crystal	symmetry	system	method	remark	result	expt.
alpha-quartz GeO2	-	-	PBEsol	-	lattice constant a 4.987 Å; lattice constant c 5.691 Å	a = 4.987, c = 5.652 Å (alpha-quartz type, 300 K, diffraction)
AlN	Fm-3m	(001) surface, 22.2 Å film	MACE-MPA-0+D3(BJ) (machine-learned potential)	-	surface energy 1.9 J/m2	-
tetragonal BaTiO3	-	neutral V_O (next to 1 Ti), 30-atom cell	PBEsol	-	largest shift of a host atom 0.244 Å	-
O2 Si1	I-4	-	BKS (force field)	doubtful	volume 15 Å³/atom	O2 Si1 (P3221): volume 12.56 Å³/atom (diffraction)
F5 H3 Sr4	P-43m	-	PET-MAD-S 1.6 (machine-learned potential)	-	formation energy -2.9 eV/atom	-
face-centered cubic Ag	-	Hg_Ag, 1 in 27	PET-OMat-S (machine-learned potential)	-	substitution energy 0.0 eV	-
tetragonal PbTiO3	P4mm	-	PBEsol	doubtful	lattice constant c 4.258 Å	a = 3.904, c = 4.15 Å (tetragonal perovskite, 298 K)
RuAl2	I4/mmm	(110) surface, 4.5 Å film	PBE	-	work function 4.5 eV	-
Ir	-	(111) surface slab, about 11 Å thick, with Rh for the outermost Ir	PW91	-	density of states within about 0.2 eV of the Fermi level 1.327 states/eV per atom	-
Au5 Cu3	I4/mmm	neutral N_i, 32-atom cell	PW91	-	density of states within about 0.4 eV of the Fermi level 0.296 states/eV per atom	-
ZrSnS4	Imma	-	LDA	-	volume 22 Å³/atom	-
As1 O6 Pb1 Sb1	P312	(11-20)-oriented surface, 7.7 Å film	LDA	doubtful: it includes the strain energy of another functional's geometry	surface energy 1.1 J/m2	-
Al1 Bi1 Mg14	P-6m2	neutral V_Mg (next to 2 Al and 10 Mg), 32-atom cell	PBE	-	density of states within about 0.4 eV of the Fermi level 0.451 states/eV per atom	-
B3 AlP	-	-	HSE06	-	theoretical smallest direct gap 4.149 eV	smallest direct gap 3.62 eV
Ge1 Ru2 Si1	P21	(100)-oriented surface, 14.3 Å film	PET-MAD-S 1.6+D3(BJ) (machine-learned potential)	-	surface energy 2.4 J/m2	-
Bi1 Br2 P2 V1	Pm	two-dimensional crystal, 2 layers	PBE+D3(BJ)	-	cleavage energy 0.4 J/m2	-
BiTeCl	P63mc	sheet, 2 layers	r2SCAN+D3(BJ)	doubtful	electron affinity 5.8 eV	-
trirutile MgTa2O6	-	(001)-oriented surface, 9.3 Å film	PBE	-	mean distance to the nearest neighbour 1.896 Å; distance between the film's outermost nuclei 8.556 Å; shortest distance between two atoms 1.861 Å	-
CsCl-type TiRu	-	neutral V_Ti, 32-atom cell, Ti-rich	PBEsol	-	formation energy 4.1 eV	-
Ni1 Sb2	-	(100) surface slab, about 10 Å thick, with Pb for the outermost Sb	PBE	-	work function 4.0 eV	-
Ge2 Ni1 Pd1	Pmc21	(010)-oriented surface, 12.0 Å film	PET-OMat-S (machine-learned potential)	-	surface energy 1.3 J/m2	-
Zn5S4Te	I-4m2	-	LDA	-	elastic constant C13 63.91 GPa; elastic constant C33 102.8 GPa; elastic constant C44 45.65 GPa	-
TaNb2AsP2	Cm	-	MACE-MPA-0 (machine-learned potential)	-	transverse speed of sound in a polycrystal 3.622 km/s; elastic Debye temperature 474.4 K	-
Al1 Ga2 In3 P6	C2	-	PBEsol	-	shortest distance between two atoms 2.380 Å	-